{"compound": "triclinic BaCuO2(O2)", "space_group": "#2", "method": "r2SCAN+U", "largest atomic moment [μB]": 0.33, "magnetisation [T]": 0.00}
{"compound": "tetragonal strontium niobium oxide Sr2Nb5O9", "space_group": "#123", "method": "r2SCANh", "largest atomic moment [μB]": 0.07, "magnetisation [T]": 0.01}
{"compound": "ThCr2Si2-type LaCo2Si2", "space_group": "#139", "method": "DFT-r2SCAN", "largest atomic moment [μB]": 0.77, "magnetisation [T]": 0.00, "size of the spin polarisation at Fermi level [%]": 0.00, "lead of parallel spins over the best other order [meV per magnetic atom]": -12}
{"compound": "Ti5GeSi2", "space_group": "I4/mcm", "method": "DFT-r2SCAN", "largest atomic moment [μB]": 0.44, "magnetisation [T]": 0.00, "size of the spin polarisation at Fermi level [%]": 0.00, "lead of parallel spins over the best other order [meV per magnetic atom]": -17}
{"compound": "antiperovskite Ce3InC", "method": "r2SCAN+rVV10", "largest atomic moment [μB]": 0.70, "magnetisation [T]": 0.23, "size of the spin polarisation at Fermi level [%]": 42, "lead of parallel spins over the best other order [meV per magnetic atom]": 17}
{"compound": "orthorhombic U-Tc compound U2Tc", "space_group": "#65", "method": "DFT-r2SCAN", "largest atomic moment [μB]": 1.33, "magnetisation [T]": 0.06, "size of the spin polarisation at Fermi level [%]": 9, "lead of parallel spins over the best other order [meV per magnetic atom]": -4}
{"compound": "V5S8", "space_group": "C2/m", "method": "r2SCAN+rVV10", "largest atomic moment [μB]": 1.74, "magnetisation [T]": 0.00, "lead of parallel spins over the best other order [meV per magnetic atom]": -6, "experiment": "ordered moment = 1.5 μB (for V, neutron diffraction)"}
{"compound": "Mg2Ni2Ta2O9", "space_group": "P-3c1", "method": "r2SCAN+U", "largest atomic moment [μB]": 1.71, "magnetisation [T]": 0.00, "lead of parallel spins over the best other order [meV per magnetic atom]": -3}
{"compound": "orthorhombic potassium gadolinium copper selenide KGd2CuSe4", "space_group": "#63", "method": "DFT-r2SCAN", "largest atomic moment [μB]": 6.98, "magnetisation [T]": 0.00, "lead of parallel spins over the best other order [meV per magnetic atom]": -4}
{"compound": "cubic Ti-Mn compound Ti2Mn", "space_group": "#227", "method": "DFT-r2SCAN", "largest atomic moment [μB]": 2.45, "magnetisation [T]": 0.12, "size of the spin polarisation at Fermi level [%]": 46, "lead of parallel spins over the best other order [meV per magnetic atom]": 43}
{"compound": "cubic zirconium vanadium fluoride ZrVF6", "space_group": "#225", "method": "DFT-r2SCAN", "largest atomic moment [μB]": 2.22, "magnetisation [T]": 0.00, "lead of parallel spins over the best other order [meV per magnetic atom]": -6}
{"compound": "monoclinic silver copper manganese oxide Ag2CuMnO4", "space_group": "#12", "method": "r2SCAN+U", "remark": "the magnetic order is undecided", "largest atomic moment [μB]": 2.70, "magnetisation [T]": 0.00, "lead of parallel spins over the best other order [meV per magnetic atom]": -43}
{"compound": "orthorhombic Li-Ni-Cu compound Li3Ni4Cu", "space_group": "#53", "method": "DFT-r2SCAN", "largest atomic moment [μB]": 0.42, "magnetisation [T]": 0.17, "size of the spin polarisation at Fermi level [%]": 41, "lead of parallel spins over the best other order [meV per magnetic atom]": 7}
{"compound": "trigonal Ta-Co-Ga compound TaCo3Ga2", "space_group": "#164", "method": "DFT-PBEsol", "largest atomic moment [μB]": 0.75, "magnetisation [T]": 0.31, "size of the spin polarisation at Fermi level [%]": 56, "lead of parallel spins over the best other order [meV per magnetic atom]": 11}
{"compound": "cubic Mn-Al compound Mn24Al5", "space_group": "#217", "method": "DFT-r2SCAN", "largest atomic moment [μB]": 3.40, "magnetisation [T]": 0.00, "size of the spin polarisation at Fermi level [%]": 0.00}
{"compound": "tetragonal calcium iron arsenide CaFe2As2", "space_group": "#139", "method": "DFT-r2SCAN", "largest atomic moment [μB]": 2.80, "magnetisation [T]": 0.00, "size of the spin polarisation at Fermi level [%]": 0.00, "lead of parallel spins over the best other order [meV per magnetic atom]": -141, "experiment": "ordered moment = 0.8 μB (for Fe)"}
{"compound": "monoclinic lithium gadolinium molybdenum oxide LiGdMo2O8", "space_group": "#13", "method": "r2SCAN+U", "remark": "the magnetic order is undecided", "largest atomic moment [μB]": 6.84, "magnetisation [T]": 0.00, "lead of parallel spins over the best other order [meV per magnetic atom]": 0.0}
{"compound": "Sc8CoCu2", "space_group": "C2/m", "method": "DFT-r2SCAN", "largest atomic moment [μB]": 1.14, "magnetisation [T]": 0.04, "size of the spin polarisation at Fermi level [%]": 56, "lead of parallel spins over the best other order [meV per magnetic atom]": 15}
{"compound": "tetragonal iron oxide Fe4O5", "space_group": "#87", "method": "r2SCAN+U", "largest atomic moment [μB]": 3.70, "magnetisation [T]": 0.00, "lead of parallel spins over the best other order [meV per magnetic atom]": -89}
{"compound": "cubic Mg-W-Ir compound MgWIr2", "space_group": "#225", "method": "DFT-r2SCAN", "largest atomic moment [μB]": 0.61, "magnetisation [T]": 0.35, "size of the spin polarisation at Fermi level [%]": 71, "lead of parallel spins over the best other order [meV per magnetic atom]": 31}
{"compound": "tetragonal lanthanum chromium nitride La3Cr2N6", "space_group": "#139", "method": "DFT-r2SCAN", "largest atomic moment [μB]": 1.22, "magnetisation [T]": 0.00, "size of the spin polarisation at Fermi level [%]": 0.00, "lead of parallel spins over the best other order [meV per magnetic atom]": -7}
{"compound": "cubic strontium manganese titanium oxide Sr4MnTi3O12", "space_group": "#229", "method": "r2SCAN+U", "largest atomic moment [μB]": 2.58, "magnetisation [T]": 0.00, "lead of parallel spins over the best other order [meV per magnetic atom]": -3}
{"compound": "triclinic lithium nickel oxide LiNi9O10", "space_group": "#2", "method": "DFT-r2SCAN", "largest atomic moment [μB]": 1.59, "magnetisation [T]": 0.07, "size of the spin polarisation at Fermi level [%]": 99, "lead of parallel spins over the best other order [meV per magnetic atom]": -107}
{"compound": "trigonal Mg-Ni-Al compound Mg3Ni4Al2", "space_group": "#164", "method": "DFT-r2SCAN", "remark": "the magnetic order is undecided", "largest atomic moment [μB]": 0.24, "magnetisation [T]": 0.00, "size of the spin polarisation at Fermi level [%]": 0.00, "lead of parallel spins over the best other order [meV per magnetic atom]": -1}